Calculated properties

Formula	Space group	Case	Theory	Remark	Mean atomic volume [Å^3/atom]	lab value
Ba2LaRuO6	P-1	+0.5% biaxial strain in the (100) plane	MACE-MPA-0+D3(BJ) (machine-learned potential)	not the ground state	16	unstrained Ba2LaRuO6 (P-1): volume = 15.59 Å³/atom (diffraction)